Calculated properties

trigonal Ca5Se4I2 [P-3m1, No. 164]
functional: hybrid DFT (HSE06)
theoretical smallest direct band-gap energy Eg,dir: 4.03 eV

Hf3ZrO8 [P1]
functional: DFT (r2SCAN)
theoretical smallest direct band-gap energy Eg,dir: 4.48 eV

tetragonal Li3VS4 [I-42m, No. 121]
functional: DFT (r2SCAN)
theoretical smallest direct band-gap energy Eg,dir: 1.10 eV

monoclinic Rb3CoF6 [P2_1/c, No. 14]
functional: r2SCAN+U
theoretical smallest direct band-gap energy Eg,dir: 2.58 eV

monoclinic AgAlP2Se6 [C2, No. 5]
functional: HSEsol
theoretical smallest direct band-gap energy Eg,dir: 2.33 eV
calculated density: 4.69 g/cm³
decomposition energy (negative if stable): -46 meV per atom

cubic CaTe [Pm-3m, No. 221]
functional: hybrid DFT (HSE06)
theoretical smallest direct band-gap energy Eg,dir: 0.37 eV

monoclinic Y3BiS6 [C2/m, No. 12]
functional: hybrid DFT (HSE06)
theoretical smallest direct band-gap energy Eg,dir: 2.51 eV

monoclinic In2Te4O11 [C2/c, No. 15], spin-unpolarized
functional: DFT (r2SCAN)
theoretical smallest direct band-gap energy Eg,dir: 3.54 eV

triclinic Cs3NiO2(O2)2 [P-1, No. 2]
functional: r2SCAN+U
theoretical smallest direct band-gap energy Eg,dir: 0.71 eV

triclinic CsNbO3 [P-1, No. 2]
functional: DFT (r2SCAN)
theoretical smallest direct band-gap energy Eg,dir: 3.97 eV

orthorhombic TlOBr [Pmmn, No. 59]
functional: vdW-DF3-opt2
theoretical smallest direct band-gap energy Eg,dir: 0.61 eV

orthorhombic NaCN [Imm2, No. 44]
functional: hybrid DFT (HSE06)
theoretical smallest direct band-gap energy Eg,dir: 7.09 eV
calculated density: 1.66 g/cm³
decomposition energy (negative if stable): 191 meV per atom
experiment: NaCN (cubic, NaCl type (NaCN I), Fm-3m): density = 1.599 g/cm³ (293 K)

cubic Cs2Se [Fm-3m, No. 225]
functional: DFT (PBE)
theoretical smallest direct band-gap energy Eg,dir: 2.29 eV

tetragonal TlBiO2 [P4mm, No. 99]
functional: rev-vdW-DF2
theoretical smallest direct band-gap energy Eg,dir: 1.71 eV

NaFeF4 [Cmc21]
functional: hybrid DFT (HSE06)
theoretical smallest direct band-gap energy Eg,dir: 5.21 eV

orthorhombic Cs2AuAs [Cmcm, No. 63]
functional: hybrid DFT (HSE06)
theoretical smallest direct band-gap energy Eg,dir: 1.57 eV

Ca3MnO4 [C2/m]
functional: r2SCAN+U
theoretical smallest direct band-gap energy Eg,dir: 3.48 eV

tetragonal KCuO [I4/mmm, No. 139]
functional: hybrid DFT (HSE06)
theoretical smallest direct band-gap energy Eg,dir: 2.92 eV

BaCu2SnS4 [P3121]
functional: hybrid DFT (HSE06)
theoretical smallest direct band-gap energy Eg,dir: 1.79 eV
calculated density: 4.53 g/cm³
experiment: band gap = 1.96 eV (powder, 295 K, diffuse reflectance); BaCu2SnS4 (trigonal, P31): density = 4.574 g/cm³ (single crystal, calculated from X-ray cell)

trigonal FeRuCl6 [P312, No. 149]
functional: r2SCAN+U+rVV10
theoretical smallest direct band-gap energy Eg,dir: 0.51 eV

tetragonal CsLuO2 [I-42d, No. 122]
functional: hybrid DFT (HSE06)
theoretical smallest direct band-gap energy Eg,dir: 4.62 eV

orthorhombic Mn2GeO5 [Pmmn, No. 59]
functional: r2SCAN+U+rVV10
theoretical smallest direct band-gap energy Eg,dir: 1.65 eV

hexagonal Li3CuTiS4 [P6_3mc, No. 186]
functional: hybrid DFT (HSE06)
theoretical smallest direct band-gap energy Eg,dir: 2.42 eV

orthorhombic NaF [Cmcm, No. 63]
functional: hybrid DFT (HSE06)
theoretical smallest direct band-gap energy Eg,dir: 8.17 eV
experiment: NaF (Fm-3m): optical gap = 10.71 eV